DFT results

SnGe4Se2Te3 [Cm] / PET-MAD-S 1.6 (machine-learned potential) (remark: without LO-TO splitting) / highest zone-center phonon frequency 193 cm-1
Ru7Rh2 [P-31m] / GGA-PBEsol (remark: without LO-TO splitting) / highest zone-center phonon frequency 242 cm-1
Ge2Nb2O7 [C2/m] / optPBE-vdW (remark: without LO-TO splitting) / highest zone-center phonon frequency 798 cm-1
Li2KSbS4 [I-42m] / GGA-PBEsol (remark: without LO-TO splitting) / highest zone-center phonon frequency 373 cm-1
8H-SiC [P63mc], +1.5% uniaxial strain along [1-100] / r²SCAN+D3(BJ)-ATM (remark: without LO-TO splitting) / highest zone-center phonon frequency 967 cm-1; vs experiment: unstrained SiC (3C (zinc blende), F-43m): highest zone-centre phonon 797.5 cm⁻¹ (292 K, FTIR reflectance)
AgRuSr2N [P4/mmm] / HSE03 (remark: without LO-TO splitting) / highest zone-center phonon frequency 700 cm-1
SnHf2N [R-3m] / GGA-PBEsol (remark: without LO-TO splitting) / highest zone-center phonon frequency 548 cm-1
Al2Mg2O5 [Ima2] / r²SCAN+D3(BJ) (remark: without LO-TO splitting) / highest zone-center phonon frequency 853 cm-1
zinc metasilicate [Amm2] / r²SCAN (remark: without LO-TO splitting) / highest zone-center phonon frequency 1003 cm-1
V3N [P6_322], same cell size and shape as Co3N / r²SCAN (remark: without LO-TO splitting) / highest zone-center phonon frequency 850 cm-1
SrMoF6 [I4/m], -2% uniaxial strain along [110] / MACE-MPA-0 (machine-learned potential) (remark: without LO-TO splitting) / highest zone-center phonon frequency 592 cm-1
herzenbergite (tin(II) sulfide) / LDA (remark: doubtful: it relaxed to a cell whose proportions differ from the given one's by over 8%; without LO-TO splitting) / highest zone-center phonon frequency 274 cm-1